Simulation summary

Formula & Symmetry & Case & measured & Functional & Result \\
\hline
SiSe$_{2}$ & P2$_{1}$/c & - & SiSe2 (Ibam): density 3.65 g/cm³ & PBE+D3(BJ) & mass per unit volume 4.003 g/cm^3; mean NN distance 2.292 Å; cell parameter a 6.414 Å; unit-cell parameter b 8.056 Å; c 6.147 Å; cell angle beta (conventional cell) 103.6 deg \\
In2PAs & F-43m & -2.4% biaxial strain in the (001) plane & - & DFT (PBEsol) & mass per unit volume 5.351 g/cm^3; mean NN distance 2.552 Å; minimum first-shell distance around As 2.579 Å; first-shell As bond distance (max.) 2.600 Å; out-of-plane strain normal to (001) 2.639 % \\
TaSiC$_{2}$ & P3m1 & - & - & DFT (PBEsol) & mass per unit volume 7.950 g/cm^3; mean NN distance 1.960 Å; cell parameter a 3.214 Å; c 10.88 Å; average of the 4 shortest interatomic distances from the Ta site 2.062 Å \\
Co & Fm-3m & - & density 8.8 g/cm³ (fcc, 298 K), a = 3.54 Å & DFT (PBE) & mass per unit volume 8.999 g/cm^3; mean NN distance 2.487 Å; cell parameter a 3.517 Å; average of the 12 shortest interatomic distances from the Co site 2.487 Å \\
Pb$_{2}$BiTaO$_{6}$ & I4/m & - & - & DFT-LDA & mass per unit volume 10.32 g/cm^3; mean NN distance 2.132 Å; cell parameter a 5.822 Å; c 8.544 Å; average of the 4 shortest interatomic distances from the Pb site 2.580 Å \\
Pb$_{2}$HfTiO$_{6}$ & Fm$\bar{3}$m & -1.2% axial strain in the [110] direction & - & DFT (r2SCAN) & mass per unit volume 9.409 g/cm^3; mean NN distance 2.137 Å; minimum first-shell distance around Pb 2.793 Å; first-shell Pb bond distance (max.) 2.900 Å; mean transverse strain ε$_{trans}$ 0.410 % \\
Ga$_{2}$Al$_{3}$NAs$_{4}$ & I$\bar{4}$m2 & - & - & DFT (PBEsol) & mass per unit volume 4.546 g/cm^3; mean NN distance 2.307 Å; cell parameter a 3.859 Å; c 26.20 Å; average of the 4 shortest interatomic distances from the N site 2.055 Å \\
GaAl3O6 & R-3 & R-3 order with 12% unlike pairs & - & DFT (PBEsol) & mass per unit volume 4.626 g/cm^3; mean NN distance 1.869 Å; cell parameter a 4.830 Å; c 26.29 Å \\
BiInS2Te & Imm2 & - & - & DFT (PBE) & mass per unit volume 4.362 g/cm^3; mean NN distance 2.642 Å; cell parameter a 7.643 Å; unit-cell parameter b 8.055 Å; c 12.75 Å; average of the 4 shortest interatomic distances from the Bi site 2.833 Å \\
ordered CdS$_{0.75}$Te$_{0.25}$ & P3m1 & - & - & DFT (PBEsol) & mass per unit volume 5.184 g/cm^3; mean NN distance 2.556 Å; cell parameter a 4.234 Å; c 13.89 Å; average of the 4 shortest interatomic distances from the Cd site 2.602 Å \\
Ca$_{4}$PI$_{5}$ & I4/mmm & - & - & PBE+D3(BJ) & mass per unit volume 3.557 g/cm^3; mean NN distance 2.965 Å; cell parameter a 6.097 Å; c 20.74 Å; average of the 6 shortest interatomic distances from the P site 2.942 Å \\
VWC & P3m1 & - & - & DFT (PBE) & mass per unit volume 11.57 g/cm^3; mean NN distance 2.065 Å; cell parameter a 2.986 Å; c 4.589 Å; average of the 3 shortest interatomic distances from the V site 2.038 Å \\
HgTl$_{2}$C$_{2}$ & P$\bar{3}$m1 & - & - & rev-vdW-DF2 & mass per unit volume 11.18 g/cm^3; mean NN distance 2.475 Å; cell parameter a 3.572 Å; c 8.512 Å; average of the 6 shortest interatomic distances from the Hg site 2.371 Å \\
Ga$_{3}$Al$_{2}$P$_{2}$Sb$_{3}$ & Imm2 & - & - & DFT (PBEsol) & mass per unit volume 4.587 g/cm^3; mean NN distance 2.456 Å; cell parameter a 4.135 Å; unit-cell parameter b 20.67 Å; c 5.848 Å; average of the 4 shortest interatomic distances from the P site 2.403 Å \\
Pb$_{6}$Zn$_{2}$S$_{3}$Se$_{5}$ & Pm & - & - & DFT (r2SCAN) & mass per unit volume 7.044 g/cm^3; mean NN distance 2.687 Å; cell parameter a 7.235 Å; unit-cell parameter b 4.175 Å; c 14.76 Å; cell angle beta (conventional cell) 99.44 deg \\
TiSnNbS$_{6}$ & Cm & - & - & PBE+D3(BJ) & mass per unit volume 4.205 g/cm^3; mean NN distance 2.451 Å; cell parameter a 18.47 Å; unit-cell parameter b 3.452 Å; c 5.598 Å; cell angle beta (conventional cell) 90.32 deg \\
Ti$_{4}$O$_{7}$Te & Pmm2 & - & - & DFT (PBEsol) & mass per unit volume 4.369 g/cm^3; mean NN distance 1.948 Å; cell parameter a 3.001 Å; unit-cell parameter b 3.759 Å; c 14.52 Å; average Ti-site bond length (first coordination sphere) 2.058 Å \\
ZrSi & Cmcm & - & a = 3.752, b = 9.9, c = 3.749 Å (powder, Debye-Scherrer X-ray diffraction, on the paper's own axes); ZrSi (FeB type, Pnma): density 5.66 g/cm³ & DFT (PBEsol) & mass per unit volume 4.939 g/cm^3; mean NN distance 2.726 Å; cell parameter a 3.698 Å; unit-cell parameter b 6.382 Å; c 6.799 Å; average of the 10 shortest interatomic distances from the Zr site 3.053 Å \\
MgLaYO4 & I4mm & - & - & DFT (r2SCAN) & mass per unit volume 5.884 g/cm^3; mean NN distance 2.072 Å; cell parameter a 3.829 Å; c 12.17 Å; average Y-site bond length (first coordination sphere) 2.226 Å \\
SnSi3C6 & R3m & - & - & rev-vdW-DF2 & mass per unit volume 4.197 g/cm^3; mean NN distance 1.805 Å; cell parameter a 2.774 Å; c 48.99 Å; average of the 4 shortest interatomic distances from the Sn site 2.476 Å \\
Ge$_{2}$BiGaSe$_{5}$ & P3m1 & - & - & rev-vdW-DF2 & mass per unit volume 6.285 g/cm^3; mean NN distance 2.751 Å; cell parameter a 3.964 Å; c 15.89 Å; average Se-site bond length (first coordination sphere) 2.820 Å \\
ε-FeSi & P213 & - & density 6.1 g/cm³, a = 4.486 Å (B20 cubic chiral, single crystal, 300 K, single-crystal X-ray diffraction) & DFT (PBEsol) & mass per unit volume 6.515 g/cm^3; mean NN distance 2.261 Å; cell parameter a 4.407 Å; average of the 13 shortest interatomic distances from the Fe site 2.521 Å \\
Sb$_{3}$InS$_{3}$Se$_{3}$ & R3m & - & - & PBE+D3(BJ) & mass per unit volume 5.495 g/cm^3; mean NN distance 2.736 Å; cell parameter a 3.943 Å; c 54.74 Å; average of the 6 shortest interatomic distances from the Sb site 2.824 Å \\
hexagonal YAlO3 & P63/mmc & - & a = 3.678, c = 10.52 Å (hexagonal); YAlO3 (orthorhombic, Pnma): density 5.35 g/cm³ (single crystal, undoped) & DFT (PBEsol) & mass per unit volume 4.656 g/cm^3; mean NN distance 1.932 Å; cell parameter a 3.447 Å; c 11.36 Å; minimum Al–neighbor distance d$_{min}$ 1.810 Å \\